Calculated properties

Compound; Symmetry; Case; Method; Remark; EA [eV]; measured
Al3PAs2(1 0 0); I-4m2; 8.0 Å thick film; HSE06@PBE; -; 3.94; -
pyrite ferrous disulfide(0 0 1); Pa-3; 7.9 Å thick film; PBE; doubtful; 4.34; -
PbSnSeTe(11-20); R3m; 8.7 Å thick film; HSEsol; -; 3.76; -
GaAl2Sb3; P3m1; (11-20) surface, 8.8 Å film; PBE; -; 4.00; -
GaAl2PAs2(0 1 0); Imm2; 18.0 Å thick film; PBE+SOC; -; 4.22; -
GeBi2Te4; R-3m; atomically thin sheet, 1-layer; rev-vdW-DF2; -; 4.38; -
Ga2S2Te(1 0 0); I4_1md; 7.2 Å thick film; PBE; -; 3.29; -
CdZn2O3; Imm2; (010) surface, 5.1 Å film; PBE; -; 4.84; -
aluminum(III) oxide; -; film, in (100) orientation,, ~12 Å thick, outermost Al replaced by Ga; AM05; -; 3.43; -
GeSi2N4(0 1 0); P2_1/m; 7.4 Å thick film; LDA; -; 5.11; -
Hg2SeTe(11-20); P3m1; 4.6 Å thick film; HSE06; -; 3.69; -
stannic sulfide(0 0 1); Fd-3m; 13.2 Å thick film; PBE0@PBE; -; 4.61; SnS2 (2H polytype, hexagonal layered, P-3m1): electron affinity = 4.16 eV (single crystal, (001) face, 300 K, IPES and XPS secondary electron cut-off)
Sn3SeTe2(10-10); P-3m1; 7.6 Å thick film; PBEsol; -; 4.45; -
trisodium orthovanadate(1 0 0); I-42m; 7.5 Å thick film; PBE; -; 3.50; -
Rb2CaH4; -; film, in (001) orientation,, ~15 Å thick, outermost H replaced by Cl; HSE06; -; 1.13; -
Sc2Ge2S5; P-3m1; atomically thin sheet, 1-layer; PBE; -; 5.04; -